Computed values

Task: estimate the r²SCAN result for orthorhombic titanium tantalum silicide TiTa3Si2 (No. 42).
Answer: formation energy -0.65 eV/atom

Q: What does r²SCAN+D4 give for trigonal TeP2O6F2 (No. 147)?
A: The theoretical band gap is 4.31 eV.

Task: estimate the PBEsol result for tetragonal intermetallic Zr4CoPd (No. 97).
Answer: volume 18.6 Å³/atom

Task: estimate the PBEsol result for orthorhombic CaMgAgAuCd (No. 20) (using the CaMgAgAuZn cell parameters).
Answer: density of states within about 0.2 eV of the Fermi level 0.485 states/eV per atom

Q: What does LDA give for SiC (Amm2)?
A: The density of states within about 0.2 eV of the Fermi level is 0.262 states/eV per atom.

Task: estimate the WC result for rhombohedral intermetallic Ta2TiNb3 (No. 166) (remark: doubtful: it includes the strain energy of another functional's geometry).
Answer: formation energy 0.12 eV/atom

Task: estimate the PBEsol result for rhombohedral calcium scandium niobium oxide Ca2ScNbO6 (No. 148).
Answer: lowest optical phonon at the zone centre (negative if imaginary) -93.55 cm⁻¹, mean electronic relative permittivity 4.970, long-wavelength refractive index (mean over directions) 2.229 and birefringence (extraordinary less ordinary index) -0.007

Q: What does SevenNet-0 (machine-learned potential) give for cubic CaSiF6 (No. 225)?
A: The bulk modulus is 61 GPa.

Task: estimate the HSE06 result for tetragonal yttrium scandium indium nitride YSc2InN (No. 123).
Answer: formation energy -1.17 eV/atom

Task: estimate the TASK result for rhombohedral Ba2PI (No. 160) (remark: doubtful).
Answer: hole mass (harmonic mean over directions) 2.851 m_e

Task: estimate the HSE06 result for orthorhombic BAlAs2 (No. 25) (ε_biax = -3% in the (001) plane) (remark: without LO-TO splitting).
Answer: highest zone-center phonon frequency 666 cm-1

Q: What does PET-OMat-S (machine-learned potential) give for orthorhombic Na4Cu2PSb (No. 38)?
A: The lowest optical phonon at the zone centre (negative if imaginary) is 77.87 cm⁻¹.

Task: estimate the LDA result for SrAl4 (I4/mmm) (remark: doubtful).
Answer: density of states within about 0.2 eV of the Fermi level 0.239 states/eV per atom

Task: estimate the LDA result for KLiRbIrH6 (F-43m).
Answer: volume 13.3 Å³/atom

Q: What does r²SCAN give for Co2PdSn4 (R-3m)?
A: The lowest optical phonon at the zone centre (negative if imaginary) is 91.40 cm⁻¹.

Q: What does r²SCAN give for monoclinic intermetallic FeCo3Ni2 (No. 10)?
A: The theoretical band gap is 0.00 eV.

Task: estimate the MACE-MPA-0 (machine-learned potential) result for cubic intermetallic TiAuAl (No. 216).
Answer: longitudinal speed of sound in a polycrystal 4.293 km/s, transverse speed of sound in a polycrystal 1.909 km/s and elastic Debye temperature 240.5 K

Q: What does DSH+SOC give for MgCdZn2S4 (R3m)?
A: The theoretical smallest direct gap is 3.478 eV.

Task: estimate the r²SCAN+SOC result for tetragonal intermetallic CrPt4 (No. 87) (remark: not the ground state).
Answer: density of states within about 0.2 eV of the Fermi level 1.272 states/eV per atom, largest spin moment on one atom 3.240 μB and largest orbital moment on one atom, in size 0.144 μB

Q: What does vdW-DF2 give for tetragonal Pb2SSe (No. 141) (pressure: 2 GPa)?
A: The theoretical band gap is 0.61 eV.
In experiments on PbS0.5Se0.5 (alloy, Fm-3m) at ambient pressure, the band gap is 0.33 eV (300 K).

Task: estimate the r²SCAN result for pyrite-type PtN2 (uniaxially strained by +0.75% along [001]).
Answer: volume 9.4 Å³/atom

Q: What does LDA give for triclinic AlInGa2S4Se2 (No. 1)?
A: The hole mass (harmonic mean over directions) is 0.857 m_e.

Task: estimate the HISS result for orthorhombic cobalt boride CoB (No. 62).
Answer: volume 7.3 Å³/atom
As measured, CoB (Pnma) has a volume of 7.86 Å³/atom (diffraction).

Task: estimate the r²SCAN result for monoclinic Ca2Os2Ge2C (No. 12) (using the Ca2Fe2Ge2C cell parameters).
Answer: lowest optical phonon at the zone centre (negative if imaginary) 121.8 cm⁻¹

Q: What does HSE06 give for Mg6TlGaN (F-43m)?
A: The theoretical band gap is 0.00 eV.

Q: What does r²SCAN give for rhombohedral magnesium zirconium nitride MgZrN2 (No. 166) (pressure: 10 GPa)?
A: The lowest optical phonon at the zone centre (negative if imaginary) is 190.1 cm⁻¹, the mean lattice thermal conductivity at 300 K is 25.20 W/(m K), the lattice thermal conductivity across the c axis at 300 K is 28.45 W/(m K), the lattice thermal conductivity along the c axis at 300 K is 18.70 W/(m K) and the mean lattice thermal conductivity at 300 K with a single isotope of each element is 26.58 W/(m K).

Q: What does HSE06 give for cubic hafnium zirconium oxide Hf3ZrO (No. 221)?
A: The theoretical band gap is 0.00 eV.

Task: estimate the r²SCAN+D3(BJ) result for monoclinic Pt2Br5ClI2 (No. 8) (remark: doubtful).
Answer: hole mass (harmonic mean over directions) 1.407 m_e

Task: estimate the HSE03 result for Tl2Se (P-3m1) (on the lattice of In2Se).
Answer: theoretical band gap 0.00 eV

Q: What does OFR2 give for trigonal Zr2S2SeTe (No. 156) (ε_biax = +1.5% in the (0001) plane)?
A: The density of states within about 0.2 eV of the Fermi level is 0.246 states/eV per atom.

Task: estimate the LDA result for tetragonal Ga3BP4 (No. 115) (ε_biax = +2.25% in the (001) plane).
Answer: volume 18.1 Å³/atom

Task: estimate the HSE06+D3 result for rhombohedral Y2CBr2 (No. 166) (+3.6% [11-20]/[0001] shear strain).
Answer: mean distance to the nearest neighbour 2.671 Å, shortest distance from Br to its first shell of neighbours 2.882 Å and longest distance from Br to its first shell of neighbours 2.888 Å